Computed values

Within r2SCAN+SOC, substitutional lead on the aluminum site (site 7 of 7) in tetragonal Al₁₁Ti₅ (space group P4mm) (substituted fraction x = 1/22) is found to have a substitution energy of 1.72 eV. A nanosheet of rhombohedral Nb₃Te₈V (space group R-3m) (thickness of 2 layers) was studied in rVV10 (remark: not the ground state), where its cleaving energy equals 0.46 J m⁻². Within BEEF-vdW, cubic O₆SeSr₂Zn (space group Fm-3m) is found to have a cell volume per atom of 12.2 Å³ per atom. Within SevenNet-0 (machine-learned potential), Ga substituting for Hg in Mg3HgTe4 (space group P-43m) (1 in 4) is found to have a substitution energy of -0.24 eV. Within LDA, a nanosheet of Ga₂STe is found to have a conduction band minimum below the vacuum level of 4.27 eV. MgCdZn4S6 (space group Cm) was studied in MACE-MPA-0 (machine-learned potential), where its bulk modulus equals 65 GPa. Within rVV10, a nanosheet of monoclinic SSeZr (space group P2/m) (thickness of 4 layers) is found to have a calculated energy band gap of 0.47 eV. As measured, SSeZr (P-3m1) has a band gap of 1.46 eV (single crystal, n-type, approximate). a (110)-oriented cubic FeSi surface (space group Pm-3m) (thickness t = 5.8 Å) was studied in HSE06, where its calculated energy band gap equals 0.00 eV. When bulk FeSi (cubic B20, P213) is measured, the band gap is 0.07 eV (single crystal, infrared reflectivity). Within PBEsol, monoclinic GeN₂OTi (space group Cc) is found to have a lowest optical phonon frequency at Γ (imaginary shown as negative) of 129.2 cm-1. A (100) thin film of Al₂AuLaPt (roughly 9 angstroms thick, using the ordered phase's crystallographic axes, outermost aluminum atoms replaced by cadmium) was studied in PBEsol, where its vacuum work function equals 3.90 eV. Within r²SCAN, a neutral Ru vacancy in Ti2RuRh (space group Fm-3m) (32-atom cell) is found to have an electronic DOS in a window of about ±0.4 eV centered on the Fermi energy of 0.860 states/eV per atom. A neutral Se vacancy (site 1 of 4) in CdZn4Se4Te (space group Cm) (30-atom cell) was studied in PBEsol (remark: doubtful), where its total spin moment ms of the cell equals 0.444 μB and its highest spin magnetic moment among all atomic sites equals 0.031 μB.